CeSb (space group Fm-3m), -1% biaxial strain in the (001) plane | PBEsol | net magnetic moment μ: 0.36 μ_B/atom; vs experiment: unstrained CeSb (field-aligned paramagnetic phase above the 1/3 plateau, Fm-3m): saturation moment per atom 1 μB (single crystal, SQUID magnetometry)
manganese aluminum boride MAB phase, ↑↓↑↓ spin stacking of (001) planes | PBE | net magnetic moment μ: 0.00 μ_B/atom
Co3InFeO6 (space group Cm) | r2SCAN | net magnetic moment μ: 0.00 μ_B/atom
Ru₇Pt (space group P4/mmm) | vdW-DF | net magnetic moment μ: 0.33 μ_B/atom